Computed values

At the PBEsol level, WFeIr6 (P4/mmm) shows a lattice parameter a of 5.401 Å and a lattice parameter c of 3.821 Å.

At the r²SCAN level, RuNi2Al3 (P-3m1) shows a lattice parameter a of 4.105 Å and a lattice parameter c of 5.053 Å.

According to PBEsol, U2SbN2 (I4/mmm) has a lattice parameter a of 3.818 Å and a lattice parameter c of 12.10 Å. When it is measured, a = 3.894, c = 12.337 Å (diffraction).

At the r²SCAN level, B_Ge (site 4 of 6) in SnGe11 (C2) (1/22 substitution) shows a lattice parameter a of 8.467 Å, a lattice constant b of 8.508 Å, a lattice parameter c of 6.941 Å, an average distance from the dopant site to its 4 nearest neighbors of 2.197 Å and a relative variation of the volume per atom of -3.694 %.

According to r2SCAN+rVV10, Li_Sn in SnSb4Se7 (P-3m1) (1/4 substitution) has a lattice parameter a of 4.040 Å, a lattice parameter c of 22.54 Å, an average distance from the dopant site to its 6 nearest neighbors of 2.818 Å and a relative variation of the volume per atom of -1.751 %.

At the r²SCAN level, F substituting for O in Y2AuP2O (C2/m) (1 in 6) shows a lattice parameter a of 14.95 Å, a lattice constant b of 4.114 Å, a lattice parameter c of 9.409 Å, an average distance from the dopant site to its 4 nearest neighbors of 2.416 Å and a relative variation of the volume per atom of 0.086 %.

At the PBEsol level, MgCdZn2S4 (Cm) shows a lattice parameter a of 6.783 Å, a lattice constant b of 3.918 Å, a lattice parameter c of 13.08 Å, a mass per unit volume of 3.840 g/cm³, a mean distance to the closest neighbouring atom of 2.362 Å and a mean nearest-neighbour (NN) distance of sulfur for a coordination number of 4 of 2.406 Å.

According to r²SCAN, Cu substituting for Mg in Mg2PdZn5 (I4/mmm) (1 in 8) (remark: doubtful: the k-mesh, or the interpolation on it, may be too coarse) has a lattice parameter a of 5.595 Å and a lattice parameter c of 7.637 Å.

According to r²SCAN, AgCu4Zn8 (C2/m) has a lattice parameter a of 9.823 Å, a lattice constant b of 8.491 Å and a lattice parameter c of 4.942 Å.

According to r2SCAN+D3(BJ), Cd substituting for In (next to 1 In and 3 Se) in In2GaSe3 (C2/m) (1 in 12) has a lattice parameter a of 11.14 Å, a lattice constant b of 3.997 Å, a lattice parameter c of 14.89 Å, an average distance from the dopant site to its 4 nearest neighbors of 2.690 Å and a relative variation of the volume per atom of 0.496 %.

At the r2SCAN+D3(BJ) level, BiSb2Te3 (P-3m1) shows a lattice parameter a of 4.341 Å and a lattice parameter c of 24.37 Å.

At the r²SCAN level, In_Al in AlB2N3 (P63mc) (25% In substitution) shows a lattice parameter a of 2.773 Å, a lattice parameter c of 13.90 Å, an average distance from the dopant site to its 4 nearest neighbors of 2.050 Å and a relative variation of the volume per atom of 4.283 %.